Simulation summary

orthorhombic AlGdO3 (Pnma) by r2SCAN+U ΔSCF, scaled to measurement (remark: in a strongly distorted host) => estimated E_abs (Ce³⁺, lowest 4f→5d) 3.38 eV
cubic Lu2Sr3Si3O12 (Ia-3d) by r2SCAN+U ΔSCF, scaled to measurement => estimated E_abs (Ce³⁺, lowest 4f→5d) 2.38 eV
Sr3CaHfO6 (R-3c) by PBEsol ΔSCF, scaled to measurement => estimated E_abs (Ce³⁺, lowest 4f→5d) 2.10 eV
monoclinic YK3H6 (P21/c) by PBEsol ΔSCF, scaled to measurement => estimated E_abs (Ce³⁺, lowest 4f→5d) 2.35 eV
monoclinic YLiH4 (P2/c) by r2SCAN+U ΔSCF, scaled to measurement => estimated E_abs (Ce³⁺, lowest 4f→5d) 1.78 eV
monoclinic Gd2Si2O7 (P21/c) by r2SCAN+U ΔSCF, scaled to measurement => estimated E_abs (Ce³⁺, lowest 4f→5d) 3.46 eV
orthorhombic GdSrO2F (Pnma) by r2SCAN+U ΔSCF, scaled to measurement => estimated E_abs (Ce³⁺, lowest 4f→5d) 2.78 eV
monoclinic Sc2GdK3O6 (C2/m) by PBEsol ΔSCF, scaled to measurement => estimated E_abs (Ce³⁺, lowest 4f→5d) 2.14 eV
tetragonal GdLiOSe (P4/nmm) by PBEsol ΔSCF, scaled to measurement => estimated E_abs (Ce³⁺, lowest 4f→5d) 2.89 eV
Ba5(BO3)3Br (C2221) by r2SCAN+U ΔSCF, scaled to measurement => estimated E_abs (Ce³⁺, lowest 4f→5d) 3.45 eV
Ba4SrH4(CN2)3 (P4/mbm) by r2SCAN+U ΔSCF, scaled to measurement => estimated E_abs (Ce³⁺, lowest 4f→5d) 2.02 eV
tetragonal Al2SrLi2O2N2 (P42/m) by PBEsol ΔSCF, scaled to measurement => estimated E_abs (Ce³⁺, lowest 4f→5d) 2.58 eV
gamma-Ca2SiO4, site: Ca1 by r2SCAN+U ΔSCF, scaled to measurement => estimated E_abs (Ce³⁺, lowest 4f→5d) 2.63 eV
trigonal Y3SrSi8CN13 (P3) by r2SCAN+U ΔSCF, scaled to measurement => estimated E_abs (Ce³⁺, lowest 4f→5d) 2.25 eV
orthorhombic SrLi2SiO4 (Ama2) by r2SCAN+U ΔSCF, scaled to measurement => estimated E_abs (Ce³⁺, lowest 4f→5d) 3.41 eV
tetragonal MgGdLiSiO4F2 (I41/acd) by r2SCAN+U ΔSCF, scaled to measurement (remark: in a strongly distorted host) => estimated E_abs (Ce³⁺, lowest 4f→5d) 3.08 eV